Q: What does GGA-PBEsol give for InGa3N4 (No. 156) (ε_[0001] = -3%, uniaxial)?
A: The CBM effective mass is 0.12 mₑ.

Q: What does LAK give for GeHf3O8 (No. 38) (remark: doubtful: it includes the strain energy of another functional's geometry)?
A: The energy difference ΔE with respect to the Pmmm ordered configuration is -6.918 meV atom⁻¹.

Task: estimate the PET-OMAD-S (machine-learned potential) result for Sn2Ge5Si (No. 121) (biaxially strained by +2% in the (001) plane).
Answer: volume 25.6 Å^3/atom

Q: What does revTPSS give for TeSe (No. 216) (remark: doubtful: it includes the strain energy of another functional's geometry)?
A: The total-energy difference E − E_C2 is 552.2 meV atom⁻¹.

Q: What does LAK give for InAl2As2Sb (No. 44)?
A: The calculated Eg is 1.19 eV.

Q: What does RPBE give for In3AlBi4 (No. 156)?
A: The E_form is 0.01 eV/atom.

Q: What does WC give for elemental cadmium (No. 225) (remark: doubtful)?
A: The Fermi velocity averaged over the Fermi surface is 14.75 10⁵ m/s.

Task: estimate the GGA-PBE result for Hf4Mo2BN (P-3m1) (at 16 GPa).
Answer: lattice parameter a 3.108 Å, unit cell dimension c 14.16 Å, calculated density 13.04 g/cm^3, average nearest-neighbour interatomic distance 2.399 Å, d_min(B–first shell) 2.306 Å and maximum distance from B to its first-shell neighbors 2.306 Å

Q: What does GGA-PBEsol give for YHo3N4 (No. 221)?
A: The volume is 14.0 Å^3/atom.

Q: What does PBE+D3 give for In2Al8P5Sb5 (No. 8) (ε_[010] = +4.5%, uniaxial)?
A: The calculated Eg is 0.69 eV.

Q: What does GGA-PBEsol give for 4H-SiC (P63mc) (-4.5% biaxial strain in the (0001) plane)?
A: The static dielectric constant κ is 10.3.
In experiments on unstrained SiC (4H, P63mc), the static permittivity is 9.7 (300 K).

Q: What does SevenNet-0 (machine-learned potential) give for SiCO4 (P2) (+4.5% biaxial strain in the (001) plane) (remark: without LO-TO splitting)?
A: The highest optical phonon frequency at Γ is 1210 cm⁻¹.

Task: estimate the AM05 result for Ga3AlAs4 (Cm) (Cm order with 46% unlike pairs) (remark: doubtful: it includes the strain energy of another functional's geometry).
Answer: energy difference ΔE with respect to the Pm ordered configuration 0.226 meV atom⁻¹

Task: estimate the mBJ result for ScPb2NbO6 (No. 38) (biaxially strained by +2% in the (100) plane).
Answer: calculated Eg 3.48 eV
Measurements on unstrained ScPb2NbO6 (alloy, Pm-3m) find a band gap of 3.2 eV (optical absorption edge).

Q: What does GGA-PBEsol give for Na2SnMoO6 (No. 148)?
A: The minimum optical phonon frequency ω_min at the Γ point (imaginary modes negative) is 66.93 cm⁻¹.

Q: What does GGA-PBE give for NaCl-type strontium monotelluride (+2.4% [001] uniaxial strain, lateral dimensions fixed) (remark: without LO-TO splitting)?
A: The highest optical phonon frequency at Γ is 112 cm⁻¹.